[GGA-PBEsol] (10-10)-oriented Mg2O3Zn surface in P-3m1, 10.4 Å thick: electron affinity = 3.86 eV
[GGA-PBE] (100)-oriented CdK2Se4Si surface in I-4, 11.3 Å thick: mean distance to the nearest neighbour = 2.590 Å, distance between the film's outermost nuclei = 10.24 Å, shortest distance between two atoms = 2.217 Å
[r²SCAN] (010)-oriented AsGaIn2Sb2 surface in Imm2, 6.7 Å thick: electron affinity = 4.59 eV
[GGA-PBEsol] (110)-oriented N2TiZr surface in P4/mmm, 8.8 Å thick: mean distance to the nearest neighbour = 2.106 Å, distance between the film's outermost nuclei = 6.772 Å, shortest distance between two atoms = 1.980 Å
[GGA-PBEsol] (100)-oriented t-O2Zr surface, 3.6 Å thick: electron affinity = 2.63 eV; vs measured: O2Zr (phase not stated): electron affinity 2.4 eV
[r²SCAN] chalcopyrite AgGaS2 in I-42d, neutral Ag vacancy, 32-atom cell: largest spin moment on one atom = 0.049 μB
[GGA-PBEsol] (0001)-oriented C40 NbSi2 surface, 4.4 Å thick: surface energy = 2.36 J/m2
[LDA] B6NP5 in Cm, neutral P vacancy defect (site 3 of 3), supercell size: 36 atoms, reference: pure elements (remark: doubtful: it includes the strain energy of another functional's geometry): defect formation energy = 5.16 eV
[PET-OMat-S+D3(BJ) (machine-learned potential)] Ag4Cs3KTe8Ti2 in Amm2: bulk modulus = 22 GPa
[r²SCAN] Ti4NbAl2C3 in R3m: density of states within about 0.4 eV of the Fermi level = 0.325 states/eV per atom
[GGA-PBE] C2GeSi3 in C222_1: hole mass (harmonic mean over directions) = 0.370 m_e
[r²SCAN] CHf5N5Ta in P3m1, W dopant on a Ta site, 1 out of 4 (remark: doubtful: the cells may differ in a second way, such as a distortion that only some of them made, so their differences needn't come from the stated change): lattice constant a = 3.205 Å, lattice constant c = 15.61 Å, mean distance from the doped site to its 6 nearest neighbours = 2.257 Å, change in volume per atom = -0.025 %
[GGA-PBE] HfZrO4 in Pc: volume = 11.4 Å³/atom
[GGA-PBEsol] (010)-oriented MnNi2P2Sc surface in Pmc2_1, 20.6 Å thick: surface energy = 1.93 J/m2
[HSE06@PBE] 6R-I2Pb in R-3m, two-dimensional (2D) nanosheet, N = 3 layers: electron affinity = 3.60 eV
[rigid-ion Morse (force field)] (100)-oriented GeO4Ti surface in P-42_1m, 9.1 Å thick: surface energy = 1.94 J/m2
[MACE-MPA-0 (machine-learned potential)] (110)-oriented EuS surface in Fm-3m, 12.1 Å thick: surface energy = 0.85 J/m2
[PBE0] MoSSe in P-6m2, neutral Se vacancy defect, calculated in a cell of 24 atoms: theoretical widest gap near the Fermi level = 1.503 eV, theoretical gap between filled and empty levels = 1.503 eV; vs measured: MoSSe (P3m1): band gap 1.96 eV (film, 1 layer, 13 K, scanning tunnelling spectroscopy)
[r²SCAN+rVV10] GeSb2Se4 in R3m (remark: doubtful): mean electron mass = 0.18 m_e
[PBE0@PBE] (101)-oriented tetragonal HfO2 surface, 8.8 Å thick: theoretical band gap = 6.88 eV; vs measured: bulk HfO2 (phase not stated): band gap 5.6 eV
[GGA-PBEsol] (11-20)-oriented MgO4Zn3 surface in R3m, 8.1 Å thick: theoretical smallest direct gap = 1.553 eV; vs measured: MgO4Zn3 (alloy, P63mc): band gap 3.83 eV (film, optical absorption)
[LDA] Ti2MoIrSi4 in Pm, neutral Ir-on-Mo antisite, 32-atom cell, from the pure elements (remark: doubtful: it includes the strain energy of another functional's geometry): defect formation energy = -0.48 eV
[PBE+D3(BJ)] (11-20)-oriented AlInMgO4 surface in R3m, 5.0 Å thick: ionization energy = 5.49 eV
[r²SCAN] NiAs-type NiTe, Ga dopant on a Ni site, +0.5% biaxial strain in the (0001) plane, 1/16 doping: substitution energy = 0.84 eV